First-principles data

Q: What does DFT-PBEsol give for hexagonal yttrium disilicide?
A: The electronic DOS in a window of about ±0.2 eV centered on the Fermi energy is 0.579 states/eV per atom and the mean magnitude of the group velocity on the Fermi surface is 6.970 10⁵ m/s.

Q: What does r2SCAN+D3(BJ)+SOC give for WTaS2Se2 in P-6m2, hexagonal?
A: The electronic DOS in a window of about ±0.2 eV centered on the Fermi energy is 0.363 states/eV per atom.

Q: What does DFT-r2SCAN give for HfTiPd2Cu2Al2 in P-4m2?
A: The electronic DOS in a window of about ±0.2 eV centered on the Fermi energy is 0.435 states/eV per atom.

Task: estimate the optB88-vdW result for NbAu5 in Cmmm, orthorhombic.
Answer: electronic DOS in a window of about ±0.2 eV centered on the Fermi energy 0.889 states/eV per atom

Q: What does DFT-PBEsol give for HfVInC in P-3m1, trigonal (using the TiVInC cell parameters)?
A: The electronic DOS in a window of about ±0.2 eV centered on the Fermi energy is 0.545 states/eV per atom.

Q: What does DFT-PBEsol give for Na5Ge2 in R-3m?
A: The electronic DOS in a window of about ±0.2 eV centered on the Fermi energy is 0.269 states/eV per atom, the modulus of rigidity (Hill average) is 10.06 GPa, the Hill-averaged Young's modulus is 25.86 GPa, the c11 is 44.92 GPa, the c12 is 14.96 GPa and the c13 is 2.30 GPa.

Q: What does DFT-PBEsol give for WCu2In in P4/mmm, tetragonal (using the WIr2In cell parameters)?
A: The electronic DOS in a window of about ±0.2 eV centered on the Fermi energy is 0.419 states/eV per atom, the mean magnitude of the group velocity on the Fermi surface is 5.367 10⁵ m/s, the direction-averaged Drude plasma frequency is 5.332 eV, the basal-plane Drude plasma energy ħω_p is 5.470 eV, the Drude plasma energy ħω_p along the c axis is 5.043 eV and the ρ × λ (directional average) is 12.05 10⁻¹⁶ Ω m².

When unstrained MnPd2In (Fm-3m) is measured, the ordered moment is 4.3 μB (powder, for Mn, neutron diffraction).
Q: What does DFT-PBEsol give for L21 MnPd2In (+1.5% isotropic strain within the (001) plane)?
A: The electronic DOS in a window of about ±0.2 eV centered on the Fermi energy is 0.494 states/eV per atom, the mean magnitude of the group velocity on the Fermi surface is 6.731 10⁵ m/s, the spin polarisation of the electronic states near the Fermi level is -24.87 %, the maximum site-projected spin moment is 3.963 Bohr magnetons, the elastic strain energy is 0.721 meV per atom and the average in-plane normal stress (+ tensile, − compressive) is 0.405 GPa.

Task: estimate the DFT-HSE06 result for Ag2Te2Se in C2/m, monoclinic.
Answer: electronic DOS in a window of about ±0.2 eV centered on the Fermi energy 0.358 states/eV per atom

Task: estimate the OFR2 result for YPd2Al in P63/mmc (+3.38% shear strain between [11-20] and [1-100]).
Answer: electronic DOS in a window of about ±0.2 eV centered on the Fermi energy 0.566 states/eV per atom, elastic strain energy 2.354 meV per atom and shear stress τ 1.263 GPa

Task: estimate the r2SCAN+D3(BJ) result for rock-salt AlP in Fm-3m.
Answer: electronic DOS in a window of about ±0.2 eV centered on the Fermi energy 0.279 states/eV per atom, mean magnitude of the group velocity on the Fermi surface 6.471 10⁵ m/s and energy relative to zinc blende 333.6 meV per atom

Q: What does DFT-PBEsol give for PdAuMg in I4mm, tetragonal?
A: The electronic DOS in a window of about ±0.2 eV centered on the Fermi energy is 0.340 states/eV per atom, the mean magnitude of the group velocity on the Fermi surface is 7.967 10⁵ m/s, the direction-averaged Drude plasma frequency is 6.360 eV, the basal-plane Drude plasma energy ħω_p is 6.007 eV, the Drude plasma energy ħω_p along the c axis is 7.014 eV and the ρ × λ (directional average) is 10.90 10⁻¹⁶ Ω m².

Q: What does MS2 give for LaPd2Ga in R-3m, rhombohedral?
A: The electronic DOS in a window of about ±0.2 eV centered on the Fermi energy is 0.561 states/eV per atom and the mean magnitude of the group velocity on the Fermi surface is 5.380 10⁵ m/s.

Task: estimate the AM05 result for Ta5W4 in P-3m1, trigonal.
Answer: electronic DOS in a window of about ±0.2 eV centered on the Fermi energy 0.795 states/eV per atom

Q: What does DFT-r2SCAN give for CaPdN in P4_2/mmc, tetragonal (using the CaNiN cell parameters)?
A: The electronic DOS in a window of about ±0.2 eV centered on the Fermi energy is 0.277 states/eV per atom, the direction-averaged Drude plasma frequency is 5.077 eV, the basal-plane Drude plasma energy ħω_p is 6.175 eV, the ρ × λ (directional average) is 14.17 10⁻¹⁶ Ω m² and the in-plane ρλ product is 9.596 10⁻¹⁶ Ω m².

Task: estimate the WC result for Lu4SnC2Bi in P-6m2 (on the lattice of Lu4SnC2Sb).
Answer: electronic DOS in a window of about ±0.2 eV centered on the Fermi energy 0.343 states/eV per atom